First-principles data

Compound & Symmetry & System & Functional & Average volume per atom [A^3/atom] & observed \\
\hline
NbMoWSSe5 & Cm & - & rev-vdW-DF2 & 20 & - \\
Bi$_{6}$OsO$_{12}$ & #148 & - & r²SCAN & 15 & - \\
In$_{2}$PdPt$_{3}$ & #123 & - & PBEsol & 16 & - \\
NbLiO$_{3}$ & #12 & - & PBEsol & 12 & NbLiO3 (R3c): volume = 10.63 Å³/atom (293 K, diffraction) \\
V$_{3}$Ca$_{2}$O$_{8}$ & #12 & biaxial ε$_{∥}$ = -0.75%, (001) plane & r²SCAN & 12 & - \\
TaNa$_{2}$CsSe$_{3}$O & #8 & at p = 1 GPa & PBEsol & 27 & - \\
Sr3Rh7Cu2 & R-3m & at 2.5 GPa & r²SCAN & 17 & - \\
MAX-phase GaNb$_{2}$C & - & - & PBEsol & 14 & - \\